Computed values

C$_8$H$_{26}$B$_2$N$_4$ (P-1)
functional: HISS
calculated lowest direct bandgap: 6.170 eV

InBiTe (Pnma)
functional: HSE06 hybrid DFT
calculated lowest direct bandgap: 0.716 eV

C$_8$H$_5$ClN$_4$ (P-1), at a pressure of 4.5 GPa
functional: vdW-DF3-opt2
remark: doubtful: the cell isn't fully relaxed
calculated lowest direct bandgap: 2.288 eV

Cd3HgTe4 (Fmm2), +1.5% uniaxial strain along [110], other dimensions held
functional: GW (G₀W₀@r2SCAN)
calculated lowest direct bandgap: 1.058 eV
measured: Cd0.75Hg0.25Te (alloy, F-43m): optical gap = 1.15 eV (film, electrodeposited as x = 0.72, annealed at 300 C with Hg loss, optical absorption)

CsBrF6 (R-3m)
functional: vdW-DF3-opt1
calculated lowest direct bandgap: 4.176 eV

AgBaAsO$_4$ (P-42c)
functional: DFT-LDA
calculated lowest direct bandgap: 1.981 eV

Lu$_2$SSe$_2$ (Immm)
functional: HSE06 hybrid DFT
calculated lowest direct bandgap: 2.312 eV

AgLi$_5$Se$_4$ (C2/m)
functional: HSE06 hybrid DFT
remark: doubtful
calculated lowest direct bandgap: 1.101 eV

β-InSe, -2% uniaxial deformation along [0001]
functional: GW (G₀W₀@HSE06)
calculated lowest direct bandgap: 1.371 eV
measured: unstrained InSe (P63/mmc): band gap = 1.34 eV (single crystal, 17 K, optical absorption edge)

C$_{14}$H$_8$S$_6$ (P2$_1$/c), at a pressure of 1 GPa
functional: HSE06+D3(BJ)
remark: doubtful: the cell isn't fully relaxed
calculated lowest direct bandgap: 1.934 eV
m$_h$* (harmonic average over directions): 1.864 mₑ

Mo$_2$InRbO$_8$ (P-3m1)
functional: HSE06 hybrid DFT
calculated lowest direct bandgap: 5.833 eV

Ru$_2$Ge$_3$ (R-3c), -0.5% (10-10) biaxial strain
functional: BLYP
remark: doubtful: the gap is so narrow that the bands may be crossed or inverted
calculated lowest direct bandgap: 0.208 eV
measured: unstrained Ru2Ge3 (tetragonal high-temperature phase, P-4c2): band gap = 0.34 eV (high-temperature phase, gap derived from resistivity, resistivity vs temperature)

GaKTe$_2$ (I-42d)
functional: HSE06 hybrid DFT
calculated lowest direct bandgap: 2.125 eV

ordered Zr$_{0.5}$Ti$_{0.5}$NiSi (P-4m2), at the lattice parameters of ZrTiPt$_2$Si$_2$
functional: r2SCAN meta-GGA
calculated lowest direct bandgap: 0.672 eV

C3F6 (P-1), at 1 GPa
functional: DD-r2SCANH
calculated lowest direct bandgap: 9.901 eV

ZrPbLa$_2$O$_6$ (R3)
functional: HSE06 hybrid DFT
calculated lowest direct bandgap: 4.275 eV
median of the energy distribution of optical transitions: 8.861 eV

In$_6$S$_7$ (P2$_1$/m), +0.75% (001) biaxial strain
functional: DFT (PBEsol)
remark: doubtful: the gap is so narrow that the bands may be crossed or inverted
calculated lowest direct bandgap: 0.080 eV
measured: unstrained In6S7 (P21/m): band gap = 0.64 eV (single crystal, electrical conductivity and Hall coefficient against temperature)

Pb$_2$CaTe$_3$ (Immm), +1% uniaxial deformation along [010]
functional: DFT (PBEsol)
calculated lowest direct bandgap: 1.304 eV

SnCdPb$_2$Te$_4$ (R3m), -0.5% uniaxial deformation along [0001]
functional: DFT (PBEsol)
remark: doubtful: the gap is so narrow that the bands may be crossed or inverted
calculated lowest direct bandgap: 0.462 eV

H$_3$Te$_2$ (P1)
functional: TASK
calculated lowest direct bandgap: 2.658 eV

PbHgSe$_2$ (P-4m2), at the lattice parameters of HgPbS$_2$
functional: PBE0
calculated lowest direct bandgap: 1.970 eV

Hg$_2$SO$_4$ (P2/c)
functional: HSE06@PBE
calculated lowest direct bandgap: 4.072 eV

BI3 (P63/m), at 6 GPa
functional: HSE06+D3
calculated lowest direct bandgap: 2.829 eV
m$_h$* (harmonic average over directions): 0.554 mₑ

BaCu2Se2 (Pnma), +3% biaxial strain in the (001) plane, other dimensions held
functional: GW (G₀W₀@r2SCAN)
calculated lowest direct bandgap: 1.032 eV
median of the energy distribution of optical transitions: 4.386 eV
measured: unstrained BaCu2Se2 (Pnma): band gap = 1.63 eV (diffuse reflectance)

C$_{20}$H$_{17}$ClN$_2$O$_4$ (P1), at a pressure of 4.5 GPa
functional: DD-PBE0
calculated lowest direct bandgap: 4.929 eV

zircon-type VLuO$_4$, +1.5% (001) biaxial strain
functional: r2SCAN meta-GGA
calculated lowest direct bandgap: 3.307 eV
measured: unstrained VLuO4 (I41/amd): band gap = 3.8 eV (single crystal)

In$_2$Zn$_5$S$_8$ (I-4m2), +0.8% uniaxial deformation along [110]
functional: r2SCAN meta-GGA
calculated lowest direct bandgap: 2.021 eV
measured: unstrained In2Zn5S8 (P3m1): band gap = 2.88 eV (powder, diffuse reflectance)

ordered ZrI$_2$Br$_{0.5}$Cl$_{0.5}$ (Pm), at a pressure of 1.5 GPa
functional: HSE06+D3(BJ)
calculated lowest direct bandgap: 0.954 eV

Ti3N4 (Pnma)
functional: HSE06 hybrid DFT
calculated lowest direct bandgap: 0.997 eV

AlGa$_2$As$_3$ (Cmc2$_1$)
functional: HSE06 hybrid DFT
calculated lowest direct bandgap: 1.737 eV

hcp Ar (P6$_3$/mmc)
functional: GLLB-SC
calculated lowest direct bandgap: 15.29 eV
measured: Ar (Fm-3m): band gap = 14.2 eV (exciton series limit in absorption and reflection)

Cd5Mg2Te7 (R3m), -0.8% uniaxial strain along [0001]
functional: HSE06 hybrid DFT
calculated lowest direct bandgap: 1.881 eV